First-principles data

We ran HSE06 hybrid DFT on HfRb2Cl2I4 [C2/m] (+1% axial strain along [100] at fixed cross-section) (remark: without LO-TO splitting) and found that its highest zone-center phonon frequency is 287 cm⁻¹. We ran PET-OMAD-S+D3(BJ) (machine-learned potential) on CsSbTe2 [R-3m] and found that its shear modulus (Hill average) is 15.67 GPa, its Young's modulus (Hill average) is 40.44 GPa, its elastic constant C11 is 51.74 GPa, its elastic constant C12 is 16.95 GPa, its elastic constant C13 is 24.16 GPa and its elastic constant C33 is 56.97 GPa. When Mo2AlC [P63/mmc] (on the lattice of Ta2AlC) is calculated with AM05, the density of states within about 0.2 eV of the Fermi level is 0.599 states/eV per atom. When Mg3SSe2 [Immm] is calculated with HSE06 hybrid DFT, the theoretical band gap is 2.90 eV. When Cs3RbCl4 [Cmmm] is calculated with HSE06 hybrid DFT, the theoretical band gap is 6.10 eV. When GaAlSrB2O7 [R3] (under biaxial strain of +3% in the (0001) plane, other dimensions fixed) is calculated with HSE06 hybrid DFT, the lowest optical phonon at the zone centre (negative if imaginary) is 62.26 cm⁻¹. When Ni4Co [Immm] is calculated with DFT (PBEsol), the density of states within about 0.2 eV of the Fermi level is 1.300 states/eV per atom, the spin polarisation near the Fermi level is -75.01 %, the shear modulus (Hill average) is 116.1 GPa, the Young's modulus (Hill average) is 298.8 GPa, the largest spin moment on one atom is 1.748 μB and the Poisson's ratio (Hill average) is 0.287. When TaTiW6 [Cmmm] is calculated with HSE06 hybrid DFT (remark: doubtful: it includes the strain energy of another functional's geometry), the formation energy is -0.04 eV per atom. We ran r2SCAN meta-GGA on CdPtAl5 [P4/mmm] and found that its volume is 17.6 Å³ per atom. When AlIrNb6 [Pm-3] is calculated with PET-OMat-S (machine-learned potential), the longitudinal speed of sound in a polycrystal is 5.529 km/s, the transverse speed of sound in a polycrystal is 2.919 km/s and the elastic Debye temperature is 374.2 K. When NbTaN2 [Pmc2_1] is calculated with r2SCAN meta-GGA, the volume is 12.9 Å³ per atom. When Sr2Li2CoO2S2 [I4/mmm] is calculated with HSE06 hybrid DFT, the theoretical band gap is 0.00 eV. When Cd5S4Se [R3m] is calculated with DFT (PBEsol) (remark: doubtful), the static dielectric constant is 10.3. We ran WC on Li3RbCsBr5 [Cm] and found that its hole mass (harmonic mean over directions) is 1.176 m_e, its shear modulus (Hill average) is 7.88 GPa, its Young's modulus (Hill average) is 20.26 GPa, its Poisson's ratio (Hill average) is 0.286 and its longitudinal speed of sound in a polycrystal is 2.697 km/s. We ran r²SCAN+SOC on TiSrSb [I4/mmm] (-0.5% isotropic strain within the (110) plane) and found that its volume is 27.5 Å³ per atom. When Cd4SbAsBr2 [I-4] (using the Cd4SbAsI2 cell parameters) is calculated with HSE06 hybrid DFT, the lowest optical phonon at the zone centre (negative if imaginary) is -28.56 cm⁻¹. We ran HSE06 hybrid DFT on Ni4Pt2CoFe [C222] and found that its density of states within about 0.4 eV of the Fermi level is 0.311 states/eV per atom, its spin polarisation near the Fermi level is -38.52 %, its largest spin moment on one atom is 3.588 μB and its energy of mixing from CoPtNi2 and FePtNi2 in the I-4m2 structure is -5.284 meV/atom. When La2Mg [I4/mmm] is calculated with DFT-LDA, the formation energy is -0.03 eV per atom. When Cd4SSeTe2 [I-42m] is calculated with Stillinger-Weber (force field), the shear modulus (Hill average) is 25.47 GPa, the Young's modulus (Hill average) is 64.98 GPa, the elastic constant C11 is 74.87 GPa, the elastic constant C12 is 32.50 GPa, the elastic constant C13 is 35.71 GPa and the elastic constant C33 is 77.46 GPa. When Ir4As4Te3Se [R3] is calculated with r2SCAN meta-GGA, the mean electronic relative permittivity is 16.78 and the long-wavelength refractive index (mean over directions) is 4.097. When WO3 [P21/c] is calculated with DFT (PBEsol) (remark: without LO-TO splitting), the highest zone-center phonon frequency is 1062 cm⁻¹. We ran r2SCAN meta-GGA on YTiF6 [Fm-3m] and found that its formation energy is -3.98 eV per atom. When GaAl4PAs4 [Imm2] (at 6 GPa) is calculated with PBE0, the theoretical smallest direct gap is 2.775 eV. When ZrAl2O5 [Cmcm] (-1% isotropic strain within the (001) plane) is calculated with DFT (PBEsol), the energy relative to the unstrained cell is 2.149 meV/atom and the mean in-plane stress, positive in tension is -3.106 GPa. When AgZn3Ba2 [R-3m] is calculated with N12, the theoretical band gap is 0.00 eV. We ran DFT-LDA on LaOH [R-3m] (using the AcOH cell parameters) and found that its theoretical band gap is 2.69 eV. We ran r2SCAN meta-GGA on Ti3NbSi2Ge2 [Pm] and found that its formation energy is -0.64 eV per atom. We ran DFT (PBEsol) on Al2Cd2ZnSe6 [P1] and found that its mean electronic relative permittivity is 6.618 and its long-wavelength refractive index (mean over directions) is 2.572. When Ga2CdSe4 [P-42m] (using the ZnGa2Se4 cell parameters) is calculated with HSE06 hybrid DFT, the theoretical band gap is 2.16 eV. In the lab, unstrained Ga2CdSe4 (I-4) shows a band gap of 2.43 eV. When Nb4Ta3Sc [P4/mmm] is calculated with HSE06 hybrid DFT, the formation energy is 0.10 eV per atom. When PdLaAs [F-43m] is calculated with DFT (PBEsol), the mean electron effective mass is 0.39 electron masses. We ran DFT (PBEsol) on Ca4N2ClI [P-6m2] (-1% uniaxial strain along [11-20]) and found that its theoretical band gap is 2.14 eV.